Simulation summary

1. Eu4Bi2O (I4/mmm): r2SCAN shear modulus 29 GPa, Young's modulus 71 GPa
2. Sc5Au4Tl (R-3m): r2SCAN density 10.07 g/cm³, energy above competing phases 13 meV/atom, cohesive energy 4.32 eV/atom, states at Fermi level 0.58 per eV per atom
3. SrCa3Sn4O12 (Pm): r²SCAN+rVV10 magnetic moment 0.00 μB per atom
4. CuZn2AlSe4 (I-4): HSE06 theoretical band gap 2.20 eV
5. ScSbSe3 (Pnma): r²SCAN+rVV10 density 5.11 g/cm³, energy above competing phases 5 meV/atom, cohesive energy 4.15 eV/atom
6. GdAu (Cmcm): r2SCAN volume 24.5 Å³ per atom; vs observed: GdAu (Pm-3m): volume = 23.35 Å³/atom (diffraction)
7. Fe5Ga2Si(112) (I4/mmm): r2SCAN work function 4.29 eV
8. Tm2MgGe2 (P4/mbm): r2SCAN shear modulus 66 GPa, Young's modulus 156 GPa
9. post-perovskite calcium stannate: HSE06 theoretical least direct gap 4.39 eV, theoretical band gap with spin-orbit coupling 4.39 eV; vs observed: CaSnO3 (Pnma): optical gap = 4.44 eV (at an unstated temperature)
10. LiLa4AlO8 (Cmmm): r2SCAN volume 12.9 Å³ per atom
11. Hf4O(001) (Cmce): r²SCAN+rVV10 surface energy 2.25 J/m²
12. Zr4CN (Imma): r2SCAN volume 16.8 Å³ per atom
13. Zn2GeS4 (I-42m): HSE06 theoretical least direct gap 3.61 eV, theoretical band gap with spin-orbit coupling 3.59 eV
14. Zr3Ga2(111) (P4/mbm): r2SCAN work function 4.00 eV
15. RbPaO3 (Pm-3m): r²SCAN+rVV10 formation energy -3.40 eV per atom
16. NaGaGeSe4 (I-4): r²SCAN+rVV10 formation energy -0.70 eV per atom